Computed values

## AlCuCOCl₄ (P1̄, No. 2)
rVV10 results
volume: 22.9 Å³/atom
experiment: volume = 24.41 Å³/atom (298 K, diffraction)

## Ag2SnGeBr6 (R3)
r2SCAN+SOC results
volume: 32.5 Å³/atom

## Ga₂CS (I4̄2d, No. 122)
LDA results
volume: 15.4 Å³/atom

## ZnRuSr₂O₆ (C2/m, No. 12)
PBEsol results
volume: 12.1 Å³/atom

## CsN2 (I4/mmm)
MS-PBEl results
volume: 28.2 Å³/atom

## La4Hg3Zn (P4/mmm), at 8 GPa
LDA results
volume: 24.3 Å³/atom

## AsSe₂S₃F (P1, No. 1)
r2SCAN+D3(BJ) results
volume: 24.6 Å³/atom

## Ti₅NbC₃N₃ (P4mm, No. 99)
PET-MAD-S 1.6 (machine-learned potential) results
volume: 10.1 Å³/atom

## chalcopyrite ZnSnAs2 (I-42d), +1% biaxial strain in the (001) plane
PBEsol results
volume: 25.3 Å³/atom
experiment: unstrained ZnSnAs2 (I-42d): volume = 25.04 Å³/atom (diffraction)

## PtPd₃Mg₄Ca₂ (Amm2, No. 38)
PBEsol results
volume: 20.4 Å³/atom

## BiOsBa₂O₆ (R3̄, No. 148)
mBEEF results
remark: not the ground state
volume: 15.5 Å³/atom

## Sn₂InTe₃ (P3̄m1, No. 164)
LDA results
volume: 30.0 Å³/atom

## V5S4 (I4/m)
PBEsol results
volume: 13.6 Å³/atom
experiment: volume = 14.47 Å³/atom (diffraction)

## AlGeP (R3m, No. 160)
SevenNet-0 (machine-learned potential) results
volume: 21.4 Å³/atom

## Zr₂Hf₄Mg₃ (P1̄, No. 2), under an applied pressure of 3 GPa
HISS results
volume: 22.3 Å³/atom

## Al₃GaPAs₃ (R3m, No. 160)
r2SCAN results
volume: 22.2 Å³/atom